DFT results

With RPBE, we obtain for wurtzite MgO [P63mc] a volume of 13 A^3/atom. As measured, MgO (Fm-3m) has a volume of 9.35 Å³/atom (300 K, diffraction).